First-principles data

compound & symmetry & system & experiment & functional & remark & result \\
\hline
AlBO3 & P2_1/c & - & - & DFT-r2SCAN & - & magnetic moment 0.00 μ_B/atom \\
BiIn3Te2 & I4/mmm & - & - & the Boltzmann equation for a metal (r²SCAN, scaled by Ziman's formula, with PBEsol's spin-orbit correction) & - & ρph(77 K) from Ziman's formula (r2SCAN, with any SOC correction) 6.68 uOhm cm \\
As2S3 & Pnma & - & As2S3 (P21/c): volume = 23.38 Å³/atom (diffraction) & r²SCAN+rVV10 & - & cell volume per atom 22.0 Å^3/atom \\
Y3InB & Pm-3m & no spin & - & DFT-r2SCAN & - & density ρ 5.06 g/cm³; E_coh 4.59 eV atom⁻¹; density of states at the Fermi level 0.964 per eV per atom \\
AcHO & R-3m & temperature: 300 & - & Boltzmann equation in r²SCAN & - & r2SCAN direction-averaged lattice thermal conductivity κL at 300 K 18.0 W/m·K; lattice contribution to the thermal conductivity along the least conducting axis at 300 K, calculated by solving the BTE with the r²SCAN functional 12.29 W/m·K; highest-to-lowest directional ratio of lattice thermal conductivity κl at 300 K obtained by solving the BTE with r2SCAN force constants 1.70; average frequency-normalised phonon linewidth at 300 K (Boltzmann transport, r2SCAN) 1.64 %; r2SCAN BTE coherent share of κ_lat at 300 K 0.60 % \\
HgTe3 & Im-3m & - & - & r²SCAN+rVV10 & - & shear modulus μ 19 GPa; tensile modulus 52 GPa \\
Os2GeP2S & Pm & - & - & DFT-HSE06 & - & calculated smallest direct band-gap energy Eg,dir 1.73 eV; density ρ 10.01 g/cm³; energy relative to the most stable decomposition products 46 meV/atom \\
Ag6Zn2Si & Imm2 & - & - & r²SCAN, quasi-harmonic to first order & - & αV/3 at 300 K (r2SCAN) 21.2 ×10⁻⁶ K⁻¹; thermodynamic Gruneisen parameter γth at T = 300 K from the r2SCAN meta-GGA 2.52; r2SCAN thermal pressure coefficient at 300 K 6.26 MPa/K \\
Mg3Sb2 & I-42d & temperature: 300 & Mg3Sb2 (P-3m1): thermal conductivity = 1.55 W/(m K) (single crystal, in the basal plane, steady state below 300 K) & DFT-r2SCAN & - & phonon thermal conductivity κph in the direction where it is highest, from the Boltzmann equation with r2SCAN at 300 K 4.40 W/m·K; lattice contribution to the thermal conductivity at 300 K (directional average, single isotope per element, r2SCAN + BTE) 4.25 W/m·K; four-phonon scattering fraction for heat-carrying modes at 300 K from the Boltzmann transport equation with r2SCAN 8.5 %; Λ at κ_cum/κL = 0.5 (r2SCAN phonon BTE, 300 K) 94.2 nm; lattice thermal conductivity along the a axis at 300 K from the Boltzmann transport equation with r2SCAN 4.40 W/m·K; r2SCAN lattice thermal conductivity κL in the b direction at 300 K from the phonon Boltzmann equation 4.40 W/m·K \\
Ti2GeN & P6_3/mmc & - & - & DFT-r2SCAN & - & density ρ 5.94 g/cm³; energy relative to the most stable decomposition products 23 meV/atom; E_coh 5.80 eV atom⁻¹; density of states at the Fermi level 0.50 per eV per atom \\
rock salt LuSe & - & - & - & r²SCAN, from the Fermi surface & - & average plasma frequency ωp 6.89 eV \\
TiAl5 & P2/m & - & - & DFT-r2SCAN & - & E_form -0.22 eV atom⁻¹ \\
PtTiO4 & Cmmm & temperature: 300, mass of: Pt, mass: 47.9 & - & Boltzmann equation in r²SCAN+U, with Pt's mass set to 47.9 & - & relative coherence contribution to the lattice thermal conductivity at 300 K (BTE, r2SCAN+U, mass of one element modified) 1.49 %; four-phonon scattering fraction for heat-carrying phonons at 300 K (BTE, r2SCAN+U, one element's mass changed) 8.3 %; phonon mean free path at 50% cumulative lattice thermal conductivity at 300 K (BTE, r2SCAN+U, one element's mass changed) 40.1 nm; a-axis phonon thermal conductivity κph at T = 300 K (Boltzmann transport, r2SCAN with Hubbard U, one element's mass artificially changed) 19.62 W/m·K; lattice thermal conductivity along the b axis at 300 K (BTE, r2SCAN+U) with the atomic mass of one element modified 18.41 W/m·K; c-axis lattice thermal conductivity at 300 K from the Boltzmann transport equation in r2SCAN+U with the atomic mass of one element modified 43.50 W/m·K \\
AlSi7C7N & R3m & (0001) surface & - & DFT-r2SCAN & may be polar & surface formation energy 3.68 J/m^2 \\
Rb2Mo3O9(TeO3) & P31c & - & - & DFT-r2SCAN & - & density ρ 4.55 g/cm³; energy relative to the most stable decomposition products -3 meV/atom; E_coh 5.06 eV atom⁻¹ \\
Y3As2Se & Immm & - & - & DFT-r2SCAN & - & signed spin polarisation of the current (majority +, minority −) 0.00 %; minimum plasma energy ħω_p over all directions 3.79 eV; largest principal value of the plasma frequency tensor 4.41 eV; resistivity–MFP product 23.3 10⁻¹⁶ Ω m²; resistivity times electron mean free path along the axis where the product is smallest 21.2 10⁻¹⁶ Ω m²; worst-axis ρλ product 27.0 10⁻¹⁶ Ω m² \\